First-principles data

At the WC level, Ru3Co [Imm2, orthorhombic] shows an E_form of 0.09 eV per atom.

At the vdW-DF-C09 level, MgZn3S4 [Pm, monoclinic] (remark: doubtful: it includes the strain energy of another functional's geometry) shows an E_form of -1.15 eV per atom.

According to optB88-vdW, CaIn2 [P6_3/mmc, hexagonal] has an E_form of -0.47 eV per atom.

According to PBE+D3(BJ), Ba2PbSnF8 [P4mm, tetragonal] has an E_form of -3.12 eV per atom.

At the MACE-MPA-0 (machine-learned potential) level, Mo6Cu7 [R-3m, rhombohedral] shows an E_form of 0.18 eV per atom.

At the LDA level, NbW2MoSe8 [P3m1] (remark: doubtful: it includes the strain energy of another functional's geometry) shows an E_form of -0.70 eV per atom.

At the AM05 level, SrFeNO2 [P4/mmm, tetragonal] shows an E_form of -1.41 eV per atom.

At the MACE-MPA-0 (machine-learned potential) level, germanium antimonide (GeSb) [P6_3/mmc, hexagonal] shows an E_form of 0.17 eV per atom.

At the GGA-PBEsol level, MoVC2 [R-3m, rhombohedral] shows an E_form of -0.24 eV per atom.

According to rev-vdW-DF2, HfTiN2 [P4/mmm, tetragonal] has an E_form of -2.01 eV per atom.

At the GGA-PBE level, Sn5Ge4Si [R3m, rhombohedral] shows an E_form of 0.11 eV per atom.

At the GGA-PBEsol level, V3Mn3Sn2 [Amm2] shows an E_form of 0.00 eV per atom.

At the GGA-PBE level, Ga4Al3Sb3As4 [R3m, rhombohedral] shows an E_form of -0.27 eV per atom.

According to GGA-PBE, CaZrO3 [R-3] has an E_form of -3.32 eV per atom. Measurements on CaZrO3 (Pnma) find a formation enthalpy of -1767 kJ/mol, or -3.662 eV/atom (298 K, Kubaschewski's thermochemical tables).

According to LDA, Mg10TlIn [C2, monoclinic] (remark: doubtful: it includes the strain energy of another functional's geometry) has an E_form of -0.05 eV per atom.

According to GGA-PBE, cubic boron arsenide has an E_form of -0.01 eV per atom.

At the SevenNet-l3i5+D3(BJ) (machine-learned potential) level, corundum-type In2O3 [R-3c] shows an E_form of -1.64 eV per atom. In experiments on it, the formation enthalpy is -925.92 kJ/mol (α, 298 K).

At the MACE-MPA-0 (machine-learned potential) level, KScZr2O6 [P4/mmm, tetragonal] shows an E_form of -2.94 eV per atom.

According to PBE+D3(BJ), Bi7Br3 [C2/m] has an E_form of -0.19 eV per atom.

According to r²SCAN, YScInN3 [Imm2] has an E_form of -1.32 eV per atom.

According to PET-OMat-S (machine-learned potential), Ge3Sn2SiN8 [Pm, monoclinic] has an E_form of -0.11 eV per atom.

According to r2SCAN+rVV10, CoPdSn4 [P4/mmm, tetragonal] (remark: doubtful: it includes the strain energy of another functional's geometry) has an E_form of -0.20 eV per atom.

At the SevenNet-l3i5 (machine-learned potential) level, MnVAsP [P3m1] shows an E_form of -0.50 eV per atom.

According to GGA-PBEsol, VRuO3 [R32, rhombohedral] has an E_form of -1.63 eV per atom.

According to GGA-PBEsol, MnAu2 [I4/mmm, tetragonal] has an E_form of -0.08 eV per atom.

According to LDA, SnGeTe2 [C2] (remark: doubtful: it includes the strain energy of another functional's geometry) has an E_form of -0.17 eV per atom.

According to rev-vdW-DF2, WReS3Te [P3m1, trigonal] has an E_form of -0.52 eV per atom.

At the PET-OMat-S (machine-learned potential) level, CdMnTe2 [Cm, monoclinic] shows an E_form of -0.28 eV per atom.

At the MACE-MPA-0 (machine-learned potential) level, Ga4PSb2As [Pm, monoclinic] shows an E_form of -0.25 eV per atom.

At the r2SCAN+rVV10 level, NbW3S8 [Pmm2] shows an E_form of -1.05 eV per atom.

According to rSCAN, SnMoTe4 [P2/m, monoclinic] (remark: doubtful: it includes the strain energy of another functional's geometry) has an E_form of -0.09 eV per atom.

According to GGA-PBE, NiAs-type titanium monotelluride has an E_form of -0.61 eV per atom.